First-principles data

compound & space group & theory & volume [Å3/atom] & experimental value \\
\hline
hcp thulium & P6$_{3}$/mmc & BLYP & 31.1 & volume 30.27 Å³/atom (diffraction) \\
tetragonal sodium thiophosphate & P-42$_{1}$c & revTPSS & 21.5 & volume 21.44 Å³/atom (300 K, diffraction) \\